First-principles data

We ran DFT-PBEsol on Sr6Sb3O2 [I4/mmm] and found that its bulk modulus is 43 GPa. When Bi4MoWO12 [C2] is calculated with DFT-HSE06, the computed band gap is 3.05 eV. As measured, Bi4MoWO12 (alloy, Pca21) has a band gap of 2.59 eV (diffuse reflectance). We ran DFT (LDA) on the (110) surface of ZrNb4Mn5 [P4/mmm] (6.5 Å film) (remark: doubtful: it includes the strain energy of another functional's geometry) and found that its surface energy is 3.05 J/m². When LiCd3Ti4Al4Ga4 [Fmm2] is calculated with DFT-r2SCAN, the formation energy is -0.28 eV per atom. When Ba4AgAuO4F2 [C2/m] is calculated with DFT-PBEsol (remark: doubtful), the electron effective mass is 0.89 electron masses. When a (110) film of RhZn (about 10 Å thick, with Ag for the outermost Rh) is calculated with DFT-HSE06, the computed band gap is 0.00 eV. When the (110) Co3CuAl4 surface [P2/m] (11.5 Å thick) is calculated with DFT-PBEsol, the work function is 4.58 eV. When a Cu atom occupying a Co lattice site (Cu_Co) in Nb2Cr3Co [R-3m] (sublattice concentration 1/4) is calculated with DFT-r2SCAN, the density of states within about 0.4 eV of the Fermi level is 1.182 states/eV per atom. We ran SevenNet-0 (machine-learned potential) on a neutral In-on-As antisite defect (In_As) (site 3 of 3) in InGa5As3Sb3 [Pm] (24-atom cell, μi = μi(pure element)) and found that its formation energy is 1.17 eV. When the (110) B1 gallium mononitride surface (13.4 Å thick) is calculated with GW (G₀W₀@r²SCAN), the computed smallest direct gap is 1.218 eV. As measured, bulk GaN (P63mc) has a band gap of 3.4 eV (bulk). We ran DFT-r2SCAN on Ti substituting for Sc in Sc4AlN5 [I4/m] (1 in 12) and found that its substitution energy is 0.43 eV. When the (100) Fe2Ni5 surface [C2/c] (10.9 Å thick) is calculated with MACE-MPA-0 (machine-learned potential), the surface energy is 2.55 J/m². When Co4PdPt3 [Cm] is calculated with EAM (force field), the volume is 12.7 Å³ per atom. When Ti5MnIr6 [P2/m] is calculated with r²SCAN+rVV10 (remark: not the ground state), the density of states within about 0.4 eV of the Fermi level is 0.623 states/eV per atom, the spin polarisation near the Fermi level is -11.92 % and the largest spin moment on one atom is 3.977 μB. We ran vdW-DF2 on the (100) Sr2MgIn2 surface [P4/mbm] (15.8 Å thick) (remark: doubtful: it includes the strain energy of another functional's geometry) and found that its surface energy is 0.51 J/m². We ran DFT-r2SCAN on La2Pd3AuGa4 [P-4m2] and found that its lattice constant a is 4.456 Å and its lattice constant c is 10.04 Å.